Crystal; Symmetry; System; Theory; Result; measured
SrMnO₂; #14; -; r2SCAN+U; atomic volume 15.6 A^3/atom; -
K₂S₃O₁₀; #5; -; r²SCAN; formation enthalpy -1.63 eV/atom; -
LiBaAl2Si2; P-3m1; -; r²SCAN; net magnetic moment μ 0.00 Bohr magnetons per atom; -
dicobalt phosphide; #129; -; r2SCAN+rVV10; formation enthalpy -0.37 eV/atom; Co2P (Pnma): formation enthalpy -44.8 kcal/mol (298 K)
Ti3V2Sb3; P63/mcm; -; PBEsol; formation enthalpy -0.35 eV/atom; -
Zr₂FeH₅; #63; -; r²SCAN; atomic volume 8.6 A^3/atom; -
titanium(III) oxyfluoride; #31; -; r²SCAN; formation enthalpy -3.35 eV/atom; -
BaGeSi; #198; -; PBE; formation enthalpy -0.42 eV/atom; -
Nb₂Mn₄FeB₂; #59; -; r²SCAN; formation enthalpy -0.33 eV/atom; -
CuCdOCl; #160; -; r²SCAN; formation enthalpy -0.91 eV/atom; -
delafossite copper scandium oxide; #166; -; DD-r2SCANH with spin-orbit coupling; calculated energy band gap 3.93 eV; optical gap 3.88 eV (3-layer polytype, powder, UV-vis absorption spectra)
LuFeGa; #40; -; r²SCAN; formation enthalpy -0.35 eV/atom; -
NiMn₂VO₆; #2; -; r2SCAN+rVV10; "maximum atomic magnetic moment μ_max 3.85 μB; Js 0.00 T; energy by which FM order is favored over the best competing order -50 meV per magnetic atom"; -
C15 HfCo₂; -; double counting: fixed, kelvin: 600; PBEsol+DMFT at 600 K with a fixed double counting, paramagnetic; "paramagnetic DMFT band gap 0.0 eV; DMFT quasiparticle mass enhancement m*/mb 1.4; Sommerfeld parameter γ per f.u. in dynamical mean-field theory (DMFT) 16.2 mJ/(mol K²); largest long-lived local moment along one axis in paramagnetic DMFT 0.3 μB; largest DMFT instantaneous on-site magnetic moment (z component) 1.49 μB"; -
Mg₁₃TlPb₅; #47; -; r²SCAN; formation enthalpy -0.12 eV/atom; -
yttrium oxyiodide; #129; -; a fit to the RPA's screening (on r2SCAN's bands); range-separation parameter μ 1.31 Å⁻¹; -
KMn₂FeS₄; #13; -; r²SCAN; calculated lowest direct bandgap 1.38 eV; -
lutetium oxychloride; #166; -; an optimally tuned hybrid (PBE-based); "tuned short-range exact-exchange admixture 46.2 %; spread of the WF selected for tuning 1.46 Å²"; -
Cs₂SrSnI₆; #123; -; HSE06; calculated energy band gap 2.03 eV; -
Ba2YbSbO6; Fm-3m; -; r²SCAN; "maximum atomic magnetic moment μ_max 0.94 μB; Js 0.00 T; energy by which FM order is favored over the best competing order -1 meV per magnetic atom"; -
Sr₂(SO₄)₂·H₂O; #152; -; r2SCAN+rVV10; calculated energy band gap 6.28 eV; -
NaVMoO6; Cm; -; r²SCAN; calculated energy band gap 3.14 eV; -
Ta₅W₂Os₂; #12; -; PBE; "ρ_calc 18.20 g/cc; energy above the lowest-energy combination of other phases 58 meV atom⁻¹; cohesive energy Ec 8.48 eV/atom; density of states at the Fermi energy 0.46 per eV per atom"; -
LiCa₄B₃N₆; #229; -; r²SCAN; calculated lowest direct bandgap 3.54 eV; -
BaSi₃P₂Se₄; #5; pair: P Se; PET-MAD, in a cluster expansion on structures that the potential relaxed and DFT didn't; "proportion of antisites at 1000 K predicted by a cluster expansion of machine learning interatomic potential energies 0.1 %; ordering energy from an MLIP-based cluster expansion 209 meV atom⁻¹"; -
Ta₂Co₅BeB₂; #127; -; PBE; net magnetic moment μ 0.00 Bohr magnetons per atom; -
Cs3Ac2Cl9; P321; -; PBE; atomic volume 44.0 A^3/atom; -
Ag3WO3F3; R3; -; r²SCAN; atomic volume 14.0 A^3/atom; -
cubic zirconium oxysulfide; -; -; HSE06; calculated lowest direct bandgap 4.24 eV; -
perovskite potassium nickel trifluoride; -; -; r2SCAN+U+rVV10; ρ_calc 4.03 g/cc; density 3.978 g/cm³ (perovskite, 298 K, X-ray density, X-ray powder diffraction)
Fe2IrSi; P-43m; -; r²SCAN; calculated energy band gap 0.00 eV; -
ordered Ba₀.₅Sr₀.₅S₂; #125; -; r²SCAN; atomic volume 25.8 A^3/atom; -